Rb4CdBr6 (R-3c): theory against experiment

### Formation energy
| source | value | notes |
|---|---|---|
| r2SCAN+rVV10 | -1.759 eV/atom | calculated |
| r²SCAN | -1.765 eV/atom | calculated |
| measured | -1920 kJ/mol, or -1.81 eV per atom | formation enthalpy, by solution calorimetry |